aqueous [Pd(OH)2(H2O)4]²⁺, octahedral, singlet
functional: ωB97M-V/SMD//B3LYP-D4 with no outer waters
HOMO energy level (E_HOMO): -11.614 eV
E(LUMO) (may correspond to a diffuse state): -2.454 eV
implicit solvation energy: -1015.0 kJ mol⁻¹
dipole moment about the center of mass: 8.01 D

180° DW on (11-20) in wurtzite-type ZnSe, armchair domain wall between opposite polarities, +3% biaxial strain transverse to the polar axis
functional: r²SCAN
remark: not checked against measurements
domain wall formation energy (DWE): 119.8 mJ/m²
activation energy per unit area for moving the entire domain wall one step: 107.5 mJ/m²
ΔP between the adjacent domains: 108.8 μC/cm2

(3-aminopropyl)triethoxysilane adsorbed on hydroxylated α-Al2O3(0001), with 15.3 bridging OH per nm², associative (non-dissociative) adsorption at 0.73 nm⁻²
functional: r²SCAN+rVV10
length of the shortest O-H···N H-bond, measured from the surface H atom to the acceptor: 1.82 angstrom
maximum change in C–O bond length upon adsorption: 0.013 angstrom
maximum change in Si–O bond length upon adsorption: 0.012 angstrom

an adatom of O on free-standing monolayer SnSe (puckered)
functional: HSE06
remark: the same atoms are lower as another defect; a charge between them is left out, and may be lower; an unsure charge correction; such values missed their lab check
(2+/0) charge transition level above the VBM: -0.08 eV
(2+/0) charge transition level below the CBM: 1.68 eV
CTL (+2/0) w.r.t. vacuum: -4.85 eV

amorphous 3:1:1 indium-gallium-zinc oxide, O atom (bonded to 3 In; 2.83 Å from the defect) at an O vacancy holding one H (charge +1; as H on metal; the missing O was bonded to 2 In, 1 Ga and 1 Zn; nearest metals Ga at 1.9 Å, In at 2.4 Å, In at 2.5 Å, Zn at 2.6 Å and In at 3.4 Å)
functional: LAK on r²SCAN geometries
remark: such values missed their lab check; a learned potential made the glass
¹⁷O quadrupole coupling constant (C_Q): 5.15 MHz

the gas-phase reaction MnCp(CO)2(N2) → MnCp(CO)2 + N2
functional: ωB97M(2)//PBE0-D3(BJ)
remark: this method missed its lab check; far from the other functionals; a ground state's spin is unsure
reaction enthalpy for bond cleavage at 298 K: 187.3 kJ mol⁻¹

Pca2₁ Hf0.5Zr0.5O2 with 6.25% Lu on cation sites, compensated by vacancies on 1.56% of O sites, (001) layer biaxially strained by +2%, one Hf15Zr15Lu2O63 quasirandom cell, no configurational averaging
functional: r²SCAN+rVV10
mean Lu charge state from Bader partitioning, positive for electron loss: 2.21 e
mean Hf charge state from Bader partitioning, positive for electron loss: 2.73 e
mean Zr charge state from Bader partitioning, positive for electron loss: 2.69 e
mean O charge state from Bader partitioning, positive for electron loss: -1.36 e

clean W(110) surface, inhibitor layer of imidazole (bound by imidazole → C3H3N2* + ½ H2), 1.48 nm² periodic slab model
functional: RPBE//r²SCAN+rVV10
remark: r2SCAN+rVV10 missed its lab check on layers' densities and losses
θ_sat, until sites run out or further molecules gain over 2.0 eV less than the first: 5.4 molecules per nm²

Al(CH3)2* dissociation to Al(CH3)* + CH3* on Al3Ta(110)-Al
functional: optB88-vdW//rev-vdW-DF2
remark: the same calculation in rev-vdW-DF2 missed its lab check; no saddle was found on the path; the top lies below the separated reactants or products
proposed-path barrier height above the adsorbed initial state: 0.12 eV

gas-phase dissociative electron attachment e⁻ + CoCp(C2H4)2 → CoCp(C2H4)⁻ + C2H4
functional: PBE0-D3(BJ)//ωB97X-D3(BJ)
remark: not checked against measurements; the double hybrid and the other functionals disagree
thermochemical threshold at 0 K: 0.02 eV

five-coordinate site of α-AlF3(01-12), reaction Al* + 3 F* + 3 HCl(g) → Al vacancy + AlCl3(g) + 3 HF(g) at a top Al atom (originally bonded to 5 F), in-plane supercell area: 1.92 nm2
functional: RPBE//r²SCAN+rVV10
remark: r2SCAN+rVV10 missed its lab check on which materials etch
overall reaction energy, normalized per atom removed: 3.85 eV

titanium carbide (Fm-3m, No. 225), Ni_i diffusion
functional: r²SCAN
QTAIM charge of Ni in the ground-state configuration: 0.08 e
magnetic moment of Ni in the lowest-energy state: 0.0 μB
ground-state relaxation volume: 16.3 Å3
d_min(Ni-C) in the lowest-energy configuration: 1.92 angstrom
d_min(Ni-Ti) in the lowest-energy configuration: 2.16 angstrom

SrNi2As2 (I4/mmm, No. 139), structure optimized with r2SCAN
functional: r²SCAN
(ρ₀λ)_a, constant mean free path: 9.69 ×10⁻¹⁶ Ω m²
ρλ along the c axis at constant λ: 22.5 ×10⁻¹⁶ Ω m²
product of bulk resistivity and electron mean free path ρ_0λ (constant λ, conductivity averaged over directions): 12.0 ×10⁻¹⁶ Ω m²

Cu substituting for Ru at the Σ7 (321)[-111] symmetric tilt grain boundary in CsCl-type RuAl, most stable site, one solute atom per 1.00 nm²
functional: r²SCAN
d_min(Cu-Al) at the Cu solute: 2.44 angstrom
d_min(Cu-Ru) at the Cu solute: 2.71 angstrom
Bader charge of solute Cu: -1.17 e
Voronoi cell volume of the Cu solute: 12.7 Å3

electron-impact ion-pair formation from gas-phase MoOBr3 giving MoOBr2⁺ and Br⁻
functional: r²SCAN-D4//ωB97X-D3(BJ)
remark: not checked against measurements
thermochemical threshold at 0 K: 8.41 eV

transition state of the gas-phase silylation WH2Cp2 + SiH4 → WH2(SiH3)Cp + CpH, step 2 of 2 on the singlet surface
functional: ωB97X-D3(BJ)
H–C separation for the bond created by the reaction: 1.65 angstrom
Mayer bond order of the new H–C bond made by the reaction: 0.26

wurtzite GaN with 41.7% Lu on the cation sublattice, stress-free, Ga28Lu20N48 SQS supercell, one configuration
functional: PBEsol
remark: not checked against measurements
static relative permittivity ε_r normal to c at constant strain: 11.20
static dielectric constant parallel to c at constant strain, ε_∥^S: 13.77

ligand-exchange reaction [Cu(H2O)4]⁺ + C2H7NO → [Cu(C2H7NO)(H2O)2]⁺ + 2 H2O in aqueous solution, ligand, in any protonation state: ethanolamine
functional: ωB97M-V/C-PCM//B3LYP-D4 with no outer waters
remark: the same calculation in ωB97M-V/SMD missed its lab check
common logarithm of the equilibrium binding constant at 25 °C: 6.6

gaseous tfac⁻, singlet, anion of: the neutral radical of the trifluoroacetylacetonato ligand
functional: ωB97X-D3(BJ)
length of the shortest C-H bond: 1.091 angstrom
maximum C–H bond length: 1.101 angstrom
shortest C–C bond: 1.400 angstrom
longest C–C bond distance: 1.559 angstrom
length of the C–O bond: 1.242 angstrom
length of the C–F bond: 1.356 angstrom

non-crystalline Si3N4 with 4.3 surface NH2 and 4.3 surface NH per square nanometer, reaction N-H* + Ru(cymene)(chd) → N-Ru(cymene)(chd·H)* (Ru(cymene)(chd) = (1,3-cyclohexadiene)(p-cymene)ruthenium) at a full inhibitor layer of acetylacetone (enol) (bound by Hacac + NH2* → C5H7O2* + NH3; 3.4 per nm²), in-plane cell area 1.16 nm², pressure of the gas 10 Pa
functional: transition-state theory on optB88-vdW//r²SCAN+rVV10
remark: not checked against measurements; from a constrained structure, not a true saddle; its edge-sharing tetrahedra may be unusually reactive; one patch of a glass that a learned potential made; the slab has a lower form; with estimated vibrations
log10 of the surface reaction rate constant relative to the adsorbed state, k in s⁻¹, T = 250 °C: -43.3

Langmuir–Hinshelwood step HBr* + O* → OH* + Br* on Si-terminated Mo5Si3(110)
functional: harmonic transition-state theory on optB88-vdW//rev-vdW-DF2
remark: the same calculation in rev-vdW-DF2 missed its lab check on barriers
log10 of the forward rate constant in s⁻¹ at 200 °C, per site at unit coverages: 11.5
log10 of the forward rate constant in s⁻¹ at 300 °C, per site at unit coverages: 11.6
log10 of the forward rate constant in s⁻¹ at 400 °C, per site at unit coverages: 11.7
log10 of the reverse rate constant in s⁻¹ at 300 °C, per site at unit coverages: 2.4

InGaZnO4 in the amorphous phase, O atom (of a hydroxyl; neighbours Zn at 2.00 Å (which has 5 O), Zn at 2.07 Å (4 O), In at 2.16 Å (6 O); H at 0.994 Å; 0.99 Å from the defect) at interstitial H (charge +1; as a hydroxyl; nearest metals Zn at 2.3 Å, Zn at 2.4 Å, Zn at 2.5 Å, In at 2.5 Å and In at 2.7 Å)
functional: r²SCAN
remark: not checked against measurements; a learned potential made the glass; without the cell's charged background, about 0.2 eV higher per unit of positive charge; with the core hole its sign may differ
ΔE_B(O 1s, initial state) with respect to the pristine-film O average: 0.61 eV
defect-induced initial-state shift in the O 1s binding energy of the same atom: 1.28 eV

reaction Al(N(CH3)2)3* + TiCpCl3* → Al(N(CH3)2)3Cl* + TiCpCl2* on Al-terminated γ-TiAl(110)
functional: rev-vdW-DF2
remark: this method puts whole depositions too far uphill
reaction energy for separately adsorbed reactants and products: -0.98 eV

single H substituting for one O in amorphous In–Ga oxide of composition In:Ga = 1:2, charge: -1, H–Ga bond: 1.54 Å, nearest O to H: 2.57 Å
functional: r²SCAN
remark: a learned potential made the glass; this method's wavenumbers just missed their lab check
largest harmonic wavenumber of the hydrogen vibrations: 1993 cm-1
Q_B(H): -0.39 e

normal spinel magnesium aluminate, Fe replacing Al (Fe_Al)
functional: DD-RSH-CAM
Fe–O nearest-neighbour bond length for charge +2: 1.89 angstrom
Fe off-site displacement, q = +2: 0.00 angstrom
Fe–O nearest-neighbour bond length for charge +1: 1.89 angstrom
Fe off-site displacement, q = +1: 0.00 angstrom
Fe–O nearest-neighbour bond length for charge 0: 2.00 angstrom
Fe off-site displacement, q = 0: 0.00 angstrom

Mo(110)–amorphous SiO2–Mo(110) junction with O added at an areal density of 1.8 nm⁻², Si atom (bonded to 2 O at 1.66 to 1.73 Å and 3 Mo at 2.38 to 2.97 Å; 2.0 Å into the amorphous SiO2 from the electrode's outer plane) in a stack
functional: PBEsol ΔSCF on r²SCAN geometries
remark: atoms' shifts narrowly missed their lab check; one small model of the interface; the stack has a lower, rebuilt form; the oxide's binding energies are probably too high
Si 2p BE (vs. E_F, calibrated to one measured line): 100.95 eV

electron-impact ion-pair formation from gas-phase MnOCl giving MnO⁺ and Cl⁻
functional: B2GP-PLYP-D3(BJ)//ωB97X-D3(BJ)
remark: not checked against measurements
thermochemical threshold at 0 K: 8.78 eV

m-HfO2 (P21/c) with Si on 12.5% of cation sites, dopants filling adjacent cation planes in turn normal to the polar-phase b axis, Hf28Si4O64 supercell, zero stress
functional: r²SCAN+rVV10
remark: the monoclinic phase is strongly distorted
effective coordination number (ECN) of Si: 4.4
mean bond length of silicon atoms: 1.717 angstrom
effective coordination number (ECN) of Hf: 6.5
mean bond length of hafnium atoms: 2.113 angstrom
effective coordination number (ECN) of O: 2.8
mean bond length of oxygen atoms: 2.017 angstrom

the bcc W(110) / C11b MoSi2(110) junction, listed from the bottom up, matched at 10:4 surface cells, strained by up to 0.6%, each crystal's close-packed rows turned from the last one's by 4°
functional: PBEsol + spin-orbit coupling + Landauer transport
remark: the same calculation in r2SCAN missed its lab check on sharp joins of pure metals; an idealized interface; sensitive to the cell, as the crystal has few channels
resistance–area product (RA): 12.1 fΩ m²
R̄ (incident from bottom W): 92.2 %
R̄ (incident from the upper MoSi2): 50.6 %
areal Landauer conductance: 0.05906 ×10¹⁵ S/m²

otherwise H-passivated 4H-SiC(000-1) surface with bilayer-high steps, reaction B(CH3)3(g) → B(CH3)2* + CH3* (dissociative adsorption) at two neighbouring atoms of a step's edge (bare Si and bare Si), 2.62 nm² simulation cell
functional: r²SCAN+rVV10
transition-state interatomic distance of the B–Si bond made in the reaction: 2.08 angstrom
transition-state interatomic distance of the C–Si bond made in the reaction: 2.20 angstrom
transition-state interatomic distance of the B–C bond broken in the reaction: 1.84 angstrom
lower bound on the imaginary frequency of the transition state: 444 cm-1

RhF3 (R-3c)
functional: rev-vdW-DF2
cell volume per atom: 11.8 Å³/atom
measured: volume 11.64 Å³/atom (diffraction)

decomposition of adsorbed SiClOC(CH3)(CHC(CH3)(O)) to adsorbed acetylacetonate and adsorbed SiCl on the silicon-terminated (111) surface of NiSi2, acac: acetylacetonate
functional: rev-vdW-DF2
remark: this method missed its lab check
activation energy from the adsorbed reactant: 1.24 eV